formula & space group & system & method & remark & result & expt. \\
\hline
monoclinic Cs3CoGe2O7 & #15 & - & r²SCAN & - & maximum spin magnetic moment on a single atom 2.970 μB & - \\
MnMoN2 & P-6m2 & +1% biaxial strain in the (11-20) plane & HSEsol & - & maximum spin magnetic moment on a single atom 3.732 μB & - \\
YBiV2O8 & I-4m2 & - & PBE+U & - & maximum spin magnetic moment on a single atom 0.000 μB & - \\
tetragonal Nb5Fe4Si4 & #87 & - & GGA-PBE & - & maximum spin magnetic moment on a single atom 0.000 μB & - \\
CrMn3Te4 & C2/m & - & HSE03 & - & maximum spin magnetic moment on a single atom 4.440 μB & - \\
orthorhombic Sr2Mn2O5 & #55 & - & GGA-PBEsol & not the ground state & maximum spin magnetic moment on a single atom 3.484 μB & ordered moment 3.44 μB (for Mn, at 20 K, by neutron diffraction, on a powder) \\
RuFeAl2 & P4/mmm & at 4 GPa & optB86b-vdW & doubtful & maximum spin magnetic moment on a single atom 0.760 μB & - \\
tetragonal Cu2FeTiSe4 & #121 & - & r²SCAN & - & maximum spin magnetic moment on a single atom 3.294 μB; density of states within about 0.4 eV of the Fermi energy 0.298 states/eV per atom & - \\
orthorhombic Ta2ZrTiO8 & #25 & - & RPBE+U & - & maximum spin magnetic moment on a single atom 0.923 μB & - \\
tetragonal Sr2NiMoO6 & - & under uniaxial strain of +3% in the [100] direction & r2SCAN+rVV10 & - & maximum spin magnetic moment on a single atom 1.675 μB & Sr2NiMoO6 (I4/m): ordered moment 1.88 μB (for Ni, at 20 K, by neutron diffraction, on a powder) \\
cubic Rb2MnF6 & - & -1.6% (111) biaxial strain & GGA-PBEsol & - & maximum spin magnetic moment on a single atom 2.690 μB; strain energy 1.497 meV per atom; mean in-plane stress σ∥ (positive = tensile) -0.592 GPa & - \\
Mn2Sb2Te5 & P-3m1 & spins alternating (10-11) planes & r²SCAN & - & maximum spin magnetic moment on a single atom 4.314 μB & - \\
monoclinic FeCoNb2O8 & #8 & - & r²SCAN & - & maximum spin magnetic moment on a single atom 4.060 μB & - \\
RuV3O9 & C2/c & - & r²SCAN & - & maximum spin magnetic moment on a single atom 0.880 μB & - \\
tetragonal Sr2TiMnO6 & #123 & fixed Ca2TiMnO6 cell & LDA & - & maximum spin magnetic moment on a single atom 2.442 μB & - \\
hexagonal Co2IrNiAs2 & #189 & +1% (0001) biaxial strain & GGA-PBE & - & maximum spin magnetic moment on a single atom 0.532 μB; strain energy 0.927 meV per atom; mean in-plane stress σ∥ (positive = tensile) 1.098 GPa & - \\